Calculated properties

Calculations on CoPd₂Ni intermetallic in Cmmm, No. 65 with GGA-PBEsol yield a theoretical band gap of 0.00 eV. With HSE, we obtain for a 2D sheet of HfSe₂ (hafnium selenide) (with the lattice vectors of HfS₂) a theoretical band gap of 0.64 eV. Calculations on GaP (gallium phosphide) in P6₃/mmc, No. 194 with GGA-PBE yield a theoretical band gap of 0.63 eV. When GaP (phase not stated) is measured, the band gap is 2.26 eV (indirect, approximate). Calculations on Ti₅SnC₆ (titanium tin carbide) in C2/m, No. 12 (with the lattice vectors of Ti₅SnN₆) with r²SCAN yield a theoretical band gap of 0.00 eV. With rSCAN, we obtain for YNbCoAu intermetallic in Amm2, No. 38 (at 12 GPa) a theoretical band gap of 0.00 eV. Calculations on thortveitite-type Cd₂As₂O₇ in C2/m, No. 12 with GW (G0W0 from PBEsol) yield a theoretical band gap of 3.53 eV. With GGA-PBEsol, we obtain for Ta₂W₃Mo intermetallic in Cmm2, No. 35 a theoretical band gap of 0.00 eV. With GGA-PBEsol, we obtain for hexagonal LiO a theoretical band gap of 2.11 eV. As measured, LiO (P63/mmc) has an optical gap of 3.0 eV (powder, 295 K, UV/Vis diffuse reflectance). Calculations on LiBeP in P4/nmm with HSE06@PBE yield a theoretical band gap of 1.85 eV. With GGA-PBE, we obtain for KYAu₂Al₂ intermetallic in Cm, No. 8 a theoretical band gap of 0.00 eV. With PBE0, we obtain for AlB3N4 in P-6m2 a theoretical band gap of 5.60 eV. Calculations on Zr₂Ag intermetallic in I4/mmm, No. 139 (at 6 GPa) with LAK yield a theoretical band gap of 0.00 eV. With WC, we obtain for alpha-PbO2-type GeO2 in Pbcn a theoretical band gap of 1.31 eV. Experimentally, GeO2 (rutile, P42/mnm) has a band gap of 4.6 eV (single crystal, spectroscopic ellipsometry). With GGA-PBE, we obtain for PdInSn intermetallic in Amm2, No. 38 a theoretical band gap of 0.00 eV. With GGA-PBE, we obtain for BaAl₂ZrSe₆ (barium aluminum zirconium selenide) in I4̄2m, No. 121 a theoretical band gap of 0.00 eV. With SCAN, we obtain for rock-salt NaF a theoretical band gap of 7.21 eV. Experimentally, it has a band gap of 11.5 eV.